* intermetallic BaSrAg<sub>4</sub>Al<sub>2</sub> (C2/m, No. 12), 2 + 2 superlattice: DFT-r2SCAN formation energy -0.21 eV/atom
* intermetallic Sc<sub>2</sub>IrCo (Fm-3m, No. 225): DFT-r2SCAN formation energy -0.78 eV/atom
* intermetallic FeCo<sub>2</sub>Pt<sub>2</sub>Pd<sub>3</sub> (I4mm, No. 107), 1 + 1 superlattice: MACE-MPA-0 (machine-learned potential) formation energy -0.04 eV/atom
* AlGaSe<sub>3</sub> (aluminum gallium selenide) (Pmm2, No. 25), 2 + 2 superlattice: PET-MAD-S 1.6 (machine-learned potential) formation energy -0.85 eV/atom
* MoAs<sub>2</sub> (molybdenum arsenide) (Cmc2<sub>1</sub>, No. 36): OFR2 (remark: doubtful: it includes the strain energy of another functional's geometry) formation energy -0.25 eV/atom
* intermetallic Fe<sub>3</sub>Pd<sub>4</sub>Ni (I4/mmm, No. 139): MACE-MPA-0 (machine-learned potential) formation energy -0.06 eV/atom
* BaPdRuSiGe (C222, No. 21), 1 + 1 superlattice: PET-OMAD-S (machine-learned potential) formation energy -0.62 eV/atom
* SrMgNiPdSi<sub>2</sub> (P2/m, No. 10), 1 + 1 superlattice: DFT-r2SCAN formation energy -0.60 eV/atom
* intermetallic YPtPdIn (P6<sub>3</sub>mc, No. 186): DFT-r2SCAN formation energy -1.00 eV/atom
* intermetallic Hf<sub>2</sub>Zr<sub>2</sub>RuRh<sub>3</sub> (Cm, No. 8), 2 + 2 superlattice: DFT-HSE06 (remark: doubtful: it includes the strain energy of another functional's geometry) formation energy -1.01 eV/atom
* A15 V<sub>3</sub>Ir: DFT-PBEsol formation energy -0.50 eV/atom
* CuTlSe<sub>2</sub> (copper thallium selenide) (I-42d, No. 122): MS-B86bl (remark: doubtful: it includes the strain energy of another functional's geometry) formation energy -0.16 eV/atom; vs experiment: formation enthalpy -98 kJ/mol (at 298 K, by electromotive force measurements)
* intermetallic BaCaPb (Pnma, No. 62): PET-OMAD-S (machine-learned potential) formation energy -0.62 eV/atom
* CMo2 (P-3m1): PET-MAD-S 1.6 (machine-learned potential) formation energy -0.09 eV/atom; vs experiment: CMo2 (β, hexagonal, P63/mmc): formation enthalpy -0.159 eV/atom (298 K)
* intermetallic Zr<sub>8</sub>Rh<sub>2</sub>CuAg (Pmma, No. 51), 2 + 2 superlattice: PET-OMAD-S (machine-learned potential) formation energy -0.33 eV/atom
* NaCuBrI (P3m1): r²SCAN+D4 (remark: doubtful: it includes the strain energy of another functional's geometry) formation energy -1.04 eV/atom